With DFT (r2SCAN), we obtain for Pt2NiZn (Pmmm) (no spin) a mean density of states in a window of roughly ±0.4 eV centred on EF of 1.193 states/eV per atom and a relative energy E_rel (FM-initialized state taken as zero) of 177.6 meV per Ni atom. Calculations on Pd4PtNi5 (C2/m) with BEEF-vdW yield a mean density of states in a window of roughly ±0.2 eV centred on EF of 1.473 states/eV per atom, an electron spin polarization in an energy window around EF of -75.54 % and a largest local magnetic moment (spin contribution) of 0.795 μB. Calculations on CoNiV4Se8 (P-1) with DFT (r2SCAN) yield a mean density of states in a window of roughly ±0.4 eV centred on EF of 0.701 states/eV per atom. With DFT (r2SCAN), we obtain for PtCu (C2) (-3.6% biaxial strain in the (100) plane) a maximum first-shell Cu–neighbour separation r_max of 2.763 Å and a perpendicular strain ε⊥ along the (100) normal of 3.336 %. With TASK, we obtain for LiAgHgSiSe4 (Pc) a theoretical Eg of 1.72 eV. Calculations on Fe2Pt7 (P-31m) (+1.5% uniaxial strain along [0001]) with BEEF-vdW yield a theoretical Eg of 0.00 eV. Calculations on TiV4Pt3 (Cmmm) with DFT (r2SCAN) yield a density of 12.09 g/cm3, a mean nearest-neighbor separation of 2.659 Å, an a of 7.423 Å, a b-axis length of 8.032 Å, a c-axis lattice parameter of 3.855 Å and a ⟨d⟩ from the V site to its 12 NNs of 2.734 Å. With r2SCAN+D3(BJ), we obtain for LiZnCl3 (Cmc21) a mh* (harmonic average over directions) of 1.353 m_e. Calculations on NiS2 (R-3m) with r2SCAN+D3(BJ) (remark: doubtful: it relaxed to a cell whose proportions differ from the given one's by over 8%) yield a volume per atom of 18.3 Å^3/atom. Measurements on NiS2 (Pa-3) find a volume of 15.24 Å³/atom (135 K, diffraction). Calculations on SnSe (P63mc) with rev-vdW-DF2 yield a volume per atom of 29.1 Å^3/atom. When SnSe (Fm-3m) is measured, the volume is 27.27 Å³/atom (diffraction). With PBEsol+DMFT, we obtain for GeNi6Ga (P4/mmm) a max. long-lived d moment (PM state) of 0.155 μB, a maximum equal-time d-shell moment of 1.017 μB and a quasi-particle mass in units of the bare band mass of 1.646. Calculations on C15H10O2 (P-1) (at 1 GPa) with rVV10 yield a min. optical phonon freq. at Γ (imag. as negative) of 38.95 cm-1. Calculations on KPbTa2O6 (Fm-3m) with MACE-MPA-0 (machine-learned potential) yield an arithmetic mean of the Voigt and Reuss shear moduli of 80.54 GPa, an E_VRH of 208.4 GPa, a C11 of 310.5 GPa, a C12 of 97.31 GPa, a C44 of 66.69 GPa and a Hill-averaged Poisson ratio of 0.294. With rVV10, we obtain for GeClF3 (Cmc21) (at 3 GPa) an electron effective mass m* of 0.55 m_e. With GFN1-xTB (tight binding), we obtain for Al6SbAs5 (R3) (remark: without LO-TO splitting) a highest Γ-point phonon frequency of 360 cm-1. Calculations on Ag3Co3Al (R3m) (no spin) with DFT (r2SCAN) yield a mean density of states in a window of roughly ±0.2 eV centred on EF of 1.231 states/eV per atom and an energy relative to the ferromagnetically initialized state of 463.1 meV per Co atom. With DFT (PBEsol), we obtain for AgH2OCl (Pmma) (+2% biaxial strain in the (001) plane) a volume per atom of 13.4 Å^3/atom. With DFT (PBEsol), we obtain for Mg2CdZnS4 (P3m1) a Debye characteristic temperature from elastic data of 294.5 K. With hybrid DFT (HSE06), we obtain for a 2D slab of TiSn3Se8 (+0.75% uniaxial strain in its plane, at right angles to a shortest lattice vector) a theoretical smallest direct gap of 1.238 eV, an energy relative to the unstrained structure of 0.435 meV per atom and a σ2D (uniaxial, tensile positive) of 0.458 N/m. Calculations on FeIr8 (I4/mmm) (+1% biaxial strain in the (001) plane) with PBEsol+DMFT yield a max. long-lived d moment (PM state) of 1.106 μB, a maximum equal-time d-shell moment of 2.162 μB and a quasi-particle mass in units of the bare band mass of 1.349. With DFT (LDA), we obtain for KMnAs (P4/nmm) (on the lattice of BaMnAs) a mean density of states in a window of roughly ±0.2 eV centred on EF of 0.760 states/eV per atom, an electron spin polarization in an energy window around EF of -33.96 % and a largest local magnetic moment (spin contribution) of 1.912 μB. In experiments on unstrained KMnAs (P4/nmm), the ordered moment is 4.03 μB (for Mn, at 14 K, by neutron diffraction). With DFT (PBEsol), we obtain for MnCo3Ga4 (P4/mmm) a mean density of states in a window of roughly ±0.2 eV centred on EF of 0.427 states/eV per atom, an electron spin polarization in an energy window around EF of 1.23 %, an arithmetic mean of the Voigt and Reuss shear moduli of 79.45 GPa, an E_VRH of 207.5 GPa, a C11 of 284.5 GPa and a C12 of 115.0 GPa. Calculations on CH4N2Se (P-421m) (+1% biaxial strain in the (001) plane) with r2SCAN+D4 (remark: doubtful) yield a mh* (harmonic average over directions) of 2.313 m_e. Calculations on CsMg2Pb2As3 (Pmmm) with PET-MAD-S 1.6 (machine-learned potential) yield a volume per atom of 31.8 Å^3/atom.